Computed values

With r2SCAN meta-GGA, we obtain for MgZn3Se3Te (Amm2, no. 38) (-3% biaxial strain parallel to (001)) a lattice constant a of 4.012 angstrom, a b of 8.035 angstrom, a cell length c of 12.12 angstrom, a density ρ of 4.973 g/cm³, an average distance from each atom to its closest neighbor of 2.470 angstrom and a shortest Mg–neighbor distance in the first coordination shell of 2.549 angstrom.
Calculations on MgCd2WO6 (R3, no. 146) (P = 2.5 GPa) with r2SCAN meta-GGA yield a lattice constant a of 5.402 angstrom, a cell length c of 13.53 angstrom, a density ρ of 7.709 g/cm³, an average distance from each atom to its closest neighbor of 1.986 angstrom, a shortest W–neighbor distance in the first coordination shell of 1.901 angstrom and a longest W–neighbour distance in the first coordination sphere of 1.941 angstrom.
With r2SCAN meta-GGA, we obtain for TiTa3 (Immm) (at 8 GPa) a lattice constant a of 3.243 angstrom, a b of 4.607 angstrom, a cell length c of 9.127 angstrom, a density ρ of 14.39 g/cm³, an average distance from each atom to its closest neighbor of 2.791 angstrom and an avg. NN distance at the Ti site (8 neighbors) of 2.817 angstrom.
With r2SCAN meta-GGA, we obtain for ScRh2NiB (P4/mmm) a lattice constant a of 4.099 angstrom, a cell length c of 3.857 angstrom, a density ρ of 8.206 g/cm³, an average distance from each atom to its closest neighbor of 2.154 angstrom, a shortest B–neighbor distance in the first coordination shell of 1.928 angstrom and a longest B–neighbour distance in the first coordination sphere of 2.050 angstrom.
Calculations on CrCo2In (I4/mmm, no. 139) with r2SCAN meta-GGA yield a lattice constant a of 4.201 angstrom, a cell length c of 5.938 angstrom, a density ρ of 9.021 g/cm³, an average distance from each atom to its closest neighbor of 2.572 angstrom and an In–neighbour distance averaged over the 8 closest atoms of 2.572 angstrom.
Calculations on Sr2AuCu (R3m, no. 160) with r2SCAN meta-GGA yield a lattice constant a of 4.481 angstrom, a cell length c of 23.12 angstrom, a density ρ of 5.400 g/cm³ and an average distance from each atom to its closest neighbor of 2.913 angstrom.
With DFT (PBEsol), we obtain for SrAg2S2 (P-3m1, no. 164) a lattice constant a of 4.220 angstrom, a cell length c of 6.889 angstrom, a density ρ of 5.743 g/cm³ and an average distance from each atom to its closest neighbor of 2.671 angstrom.
With r2SCAN meta-GGA, we obtain for In5N2PAs2 (R3m) a lattice constant a of 3.960 angstrom, a cell length c of 49.35 angstrom, a density ρ of 5.819 g/cm³, an average distance from each atom to its closest neighbor of 2.366 angstrom, a shortest As–neighbor distance in the first coordination shell of 2.549 angstrom and a longest As–neighbour distance in the first coordination sphere of 2.657 angstrom.
As measured, Ca3GeO (Pm-3m) has a = 4.728 Å (diffraction). With r2SCAN meta-GGA, we obtain for cubic antiperovskite Ca3GeO (Pm-3m) a lattice constant a of 4.704 angstrom, a density ρ of 3.332 g/cm³ and an average distance from each atom to its closest neighbor of 2.547 angstrom.
Experiment gives unstrained VB2 (P6/mmm) a = 2.998 Å and a density of 5.05 g/cm³. Calculations on AlB2-type VB2 (P6/mmm) (+3% uniaxial strain along [0001]) with r2SCAN meta-GGA yield a lattice constant a of 2.973 angstrom, a cell length c of 3.105 angstrom, a density ρ of 5.071 g/cm³, an average distance from each atom to its closest neighbor of 1.916 angstrom, a shortest B–neighbor distance in the first coordination shell of 1.716 angstrom and a longest B–neighbour distance in the first coordination sphere of 1.716 angstrom.
With r2SCAN meta-GGA, we obtain for TiNb (Pm-3m, no. 221) a lattice constant a of 3.261 angstrom, a density ρ of 6.743 g/cm³ and an average distance from each atom to its closest neighbor of 2.824 angstrom.
Calculations on Ba2SrAs2 (P-3m1, no. 164) with r2SCAN meta-GGA yield a lattice constant a of 5.460 angstrom, a cell length c of 7.090 angstrom, a density ρ of 4.647 g/cm³ and an average distance from each atom to its closest neighbor of 3.277 angstrom.
In experiments on unstrained MoN (hexagonal), the density is 9.2 g/cm³ (298 K). Calculations on MoN (P6_3/mmc, no. 194) (-0.75% uniaxial deformation along [0001]) with r2SCAN meta-GGA yield a lattice constant a of 2.851 angstrom, a cell length c of 11.31 angstrom, a density ρ of 9.177 g/cm³, an average distance from each atom to its closest neighbor of 2.152 angstrom, a shortest Mo–neighbor distance in the first coordination shell of 2.135 angstrom and a longest Mo–neighbour distance in the first coordination sphere of 2.205 angstrom.
Calculations on Mg3Y (I4/mmm, no. 139) with r2SCAN meta-GGA yield a lattice constant a of 5.066 angstrom, a cell length c of 15.52 angstrom, a density ρ of 2.698 g/cm³ and an average distance from each atom to its closest neighbor of 3.164 angstrom.
With r2SCAN meta-GGA, we obtain for CsLaTe2 (P6_3/mmc, no. 194) a lattice constant a of 4.762 angstrom, a cell length c of 17.86 angstrom, a density ρ of 4.992 g/cm³ and an average distance from each atom to its closest neighbor of 3.411 angstrom.
With r2SCAN meta-GGA, we obtain for Na2CaSnSTe3 (Cm) (+1% biaxial strain in the (100) plane) (remark: doubtful: two programs disagree under PBEsol) a lattice constant a of 9.150 angstrom and a lattice strain Δd/d_0 of the (100) planes of -0.990 %.
Calculations on CuAgB2S2Se2 (C2, no. 5) (-0.8% biaxial strain parallel to (010)) with r2SCAN meta-GGA yield a lattice constant a of 7.514 angstrom, a b of 9.252 angstrom, a cell length c of 5.184 angstrom, a density ρ of 5.241 g/cm³, an average distance from each atom to its closest neighbor of 2.095 angstrom and a shortest B–neighbor distance in the first coordination shell of 1.933 angstrom.
With r²SCAN+rVV10, we obtain for HfZrSe3Te (P3m1) a lattice constant a of 3.814 angstrom, a cell length c of 12.75 angstrom, a density ρ of 6.560 g/cm³ and an average distance from each atom to its closest neighbor of 2.714 angstrom.
Calculations on As2O3 (P31c, no. 159) with r2SCAN meta-GGA (remark: doubtful: two programs disagree under PBEsol) yield a lattice constant a of 7.964 angstrom.
Measurements on unstrained MgMoN2 (P63/mmc) find a = 2.924 Å (powder XRD). With r2SCAN meta-GGA, we obtain for rocksaline MgMoN2 (+1% uniaxial deformation along [0001]) a lattice constant a of 2.906 angstrom, a cell length c of 10.63 angstrom, a density ρ of 6.333 g/cm³, an average distance from each atom to its closest neighbor of 2.131 angstrom, a shortest N–neighbor distance in the first coordination shell of 2.120 angstrom and a longest N–neighbour distance in the first coordination sphere of 2.161 angstrom.
With r²SCAN+D3(BJ), we obtain for Hg2AsI2 (P-1, no. 2) (P = 4 GPa) a lattice constant a of 6.686 angstrom, a b of 7.115 angstrom, a cell length c of 7.287 angstrom, a density ρ of 8.333 g/cm³, an average distance from each atom to its closest neighbor of 2.588 angstrom and a shortest I–neighbor distance in the first coordination shell of 2.737 angstrom.
Calculations on Mg2Si2PAs3 (C2, no. 5) with r2SCAN meta-GGA yield a lattice constant a of 12.02 angstrom, a b of 5.886 angstrom, a cell length c of 5.849 angstrom, a density ρ of 3.294 g/cm³, an average distance from each atom to its closest neighbor of 2.370 angstrom and a conventional-cell β of 118.5 deg.
Calculations on Na2H2ClF3 (Pm, no. 6) (+3% biaxial strain parallel to (001)) with HSE06 hybrid DFT yield a lattice constant a of 5.072 angstrom, a b of 3.755 angstrom, a cell length c of 6.568 angstrom, a density ρ of 1.864 g/cm³, an average distance from each atom to its closest neighbor of 1.472 angstrom and a shortest Na–neighbor distance in the first coordination shell of 2.256 angstrom.
Calculations on Sr2Ge4Sb3As (Cm, no. 8) with r2SCAN meta-GGA yield a lattice constant a of 18.08 angstrom, a b of 4.209 angstrom, a cell length c of 7.300 angstrom, a density ρ of 5.468 g/cm³, an average distance from each atom to its closest neighbor of 2.809 angstrom and a conventional-cell β of 97.80 deg.